## Cd5S3Te3Zn [#8]
HSE06 results
atomic volume: 29.0 Å³/atom

## Cl4KTl [#88], biaxial ε∥ = +1.5%, (100) plane
PBEsol results
atomic volume: 30.6 Å³/atom
lab value: unstrained Cl4KTl (I41/a): volume 30.33 Å³/atom (diffraction)